Formula	Symmetry	Case	lab value	Method	Remark	Average volume per atom [Å^3/atom]
Hf3ZrC2S2	P3m1	-	-	PET-OMat-S (machine-learned potential)	-	15.1
Ta9Cu	Cmmm, orthorhombic	-	-	EAM (force field)	-	17.5
C10H4Cl2N4Te4	P2_1/c, monoclinic	-	-	PET-OMat-S+D3(BJ) (machine-learned potential)	doubtful: it relaxed to a cell whose proportions differ from the given one's by over 8%	14.8
half-Heusler ScNiSb	F-43m	-	-	MS2	-	18.4
Ca2MgPt4Ge3	P-4m2, tetragonal	-	-	r2SCAN	-	18.9
In2SnC	P6_3/mmc, hexagonal	-	-	HISS	-	19.4
Sn2Si4C5Ge	Pmm2	at 5 GPa	-	PET-OMat-S (machine-learned potential)	-	13.2
Pb6Se5Te	P-3m1, trigonal	-	-	PET-OMAD-S (machine-learned potential)	-	29.2
antimony(III) oxide	P6_3mc, hexagonal	at 4 GPa	Sb2O3 (Fd-3m) at ambient pressure: volume 17.17 Å³/atom (diffraction)	HSE06	-	13.2
LiNbO2	P63/mmc	-1.2% uniaxial strain along [11-20]	unstrained LiNbO2 (P63/mmc): volume 9.66 Å³/atom (diffraction)	HSE06	-	9.3
Nb5B6	Cmmm, orthorhombic	+0.5% uniaxial strain along [010]	-	r2SCAN	-	10.8
CClN	Pmmn, orthorhombic	-	volume 21.63 Å³/atom (diffraction)	LDA	-	17.5
ScAu6Bi	P4/mmm, tetragonal	-	-	SevenNet-l3i5 (machine-learned potential)	doubtful: it relaxed to a cell whose proportions differ from the given one's by over 8%	19.6
cubic sodium niobium oxide	-	at 2 GPa	NaNbO3 (Pm-3m) at ambient pressure: volume 12.24 Å³/atom (diffraction)	PET-OMat-S+D3(BJ) (machine-learned potential)	-	12.5
Ta2TiSi2C5	P3m1, trigonal	at 5 GPa	-	SevenNet-0 (machine-learned potential)	-	12.1
NaAg3TiTe4	P-43m, cubic	-	-	SevenNet-l3i5 (machine-learned potential)	-	32.6
Zn2Al2S2Se3	P-3m1, trigonal	-	-	rev-vdW-DF2	-	21.4
ordered GeTe0.5S1.5	C2, monoclinic	-	-	PBEsol	-	26.2
BaCaSr2Zn2Bi4	Cm	-	-	PET-OMat-S (machine-learned potential)	-	34.9
Fe7Co5PtNi	P4mm, tetragonal	at 5 GPa	-	MACE-MPA-0 (machine-learned potential)	-	11.8
MgCdCo2Ni2In2	P-4m2, tetragonal	at 8 GPa	-	SevenNet-l3i5 (machine-learned potential)	-	14.2
C3H5AuFN	P21/m	-	-	r2SCAN+D4+SOC	-	10.4
Pd5Cu3	P4/mmm, tetragonal	-	-	PBEsol	-	13.4
MnNiZn6	I4/mmm, tetragonal	at 3 GPa	-	r2SCAN	-	12.9
UNiCu4	F-43m, cubic	-	-	HSE06	-	13.6
α-KrF2	I4/mmm	at 1.5 GPa	-	rev-vdW-DF2	-	17.0
Ti3V3Ir2	R32, rhombohedral	-	-	r2SCAN+rVV10	-	14.3
PbZnTe2	C2/m	-	-	PBEsol	-	29.8
Ag2Cu2AlInGa2Se4Te4	C2, monoclinic	-	-	CHGNet 0.3.0 (machine-learned potential)	-	27.5
Ti2VIr2CoAl2	I-4	-	-	PBEsol	-	13.6
Cu2RhI6	R-3, rhombohedral	-	-	rVV10	-	30.0
ordered Si2.5Ge0.5C2	Imm2, orthorhombic	+1% uniaxial strain along [100]	-	r2SCAN	-	12.0